Cu2CdSiTe2S2 [C2] by r²SCAN's bands fitted to HSE06's (with spin-orbit coupling) => energy gap Eg of the band structure used, at the HSE06+SOC level 1.58 eV
Sc₃GaS₆ [R3, rhombohedral] by r²SCAN => formation energy -1.75 eV/atom
pyrochlore Cd₂Ta₂O₇ by TASK => computed min. direct gap minus Eg (TASK mGGA) 0.32 eV
TiWCu [P4/nmm, tetragonal] by Eliashberg theory (on r²SCAN's linear response, with PBEsol's spin-orbit correction) => Sommerfeld coefficient γ (r2SCAN, SOC-corrected where applicable) 4.83 mJ/(mol K²), r2SCAN superconducting critical temperature from the anisotropic Eliashberg equations with any spin–orbit coupling (SOC) correction applied 0.0 K, EPC constant λ (r2SCAN, SOC-corrected where applicable) 0.26, isotropic Eliashberg Tc (r2SCAN, SOC-corrected where applicable) 0.0 K, electron–phonon coupling constant times mean square phonon energy 145 meV², logarithmic average phonon frequency ω_log in r2SCAN, including any spin-orbit correction 19.7 meV
Nb₂C [Pnma, orthorhombic] by r²SCAN => rms Fermi velocity 3.71 10⁵ m/s
tetragonal zircon BiVO₄ by Boltzmann equation in r²SCAN => off-diagonal share of κ_lat at 300 K with the r2SCAN meta-GGA 23.45 %, lattice thermal conductivity anisotropy ratio κ_max/κ_min at 300 K (BTE, r2SCAN) 1.58, lattice thermal conductivity along the least conductive direction at 300 K (BTE, r2SCAN) 1.57 W/m-K, mean relative phonon linewidth at 300 K (r2SCAN) 6.4 %, r2SCAN BTE lattice thermal conductivity at 300 K, averaged over x, y and z 1.88 W/m-K [experiment: BiVO4 (C2/c): thermal conductivity = 1.74 W/(m K) (polycrystal, 96% dense, 295 K, laser flash diffusivity with DSC heat capacity)]
Ti₂Ta₂C₃ [C2/m, monoclinic] by r²SCAN => atomic volume 11.9 Å3/atom
KNaMnO₂ [C2/m, monoclinic], temperature: 300 by Boltzmann equation in r²SCAN+U => r2SCAN+U BTE mode-averaged phonon linewidth normalized by frequency at 300 K 2.83 %, relative contribution of phonon coherences to the lattice thermal conductivity at 300 K (BTE, r2SCAN+U) 6.79 %
Rh2MnAl [Fm-3m] by r²SCAN, with independent particles => k_film(193 nm) 1.68, film n at 193 nm 1.32
AlAsO₃ [Pnma, orthorhombic], (010) slab by r²SCAN+rVV10 => surface formation energy 0.52 J m⁻²
Sc₂InS [R3̄m, rhombohedral] by r²SCAN => ρ(300 K) for 8 nm × 8 nm wire (r2SCAN, SOC-corrected where applicable) 40.7 μΩ cm, electron Drude lifetime τD at T = 300 K from r2SCAN, with spin–orbit correction if any 12.2 fs, phonon-limited resistivity at 77 K from the Ziman formula (r2SCAN, including any spin-orbit correction) 4.70 μΩ cm, unscreened free-carrier plasma energy (r2SCAN meta-GGA, any SOC correction included) 3.77 eV, temperature coefficient of the phonon-limited resistivity at 300 K 0.366 % per K, ρ_max/ρ_min over directions (r2SCAN, SOC-corrected where applicable) 1.52
BaB6 [Pm-3m], (211) surface by r²SCAN => WF 3.41 eV [experiment: BaB6 (Pm-3m): work function = 3.45 eV (thermionic emission)]
Sc₃AsTe₂ [C2/m, monoclinic] by r²SCAN => total magnetic moment per atom 0.00 μB/atom
CuMn₂(PO₄)₂ [P1̄, triclinic] by Boltzmann equation in the hybrid HSE06 => off-diagonal share of the phonon thermal conductivity at 300 K calculated with HSE06 3.90 %, mean relative phonon linewidth at 300 K (HSE06) 1.8 %
BaSrO₂ [R3̄m, rhombohedral], (101̄4) slab by r²SCAN => surface formation energy 0.47 J m⁻²
In3SbS6 [P21/m] by r²SCAN+rVV10 => total magnetic moment per atom 0.00 μB/atom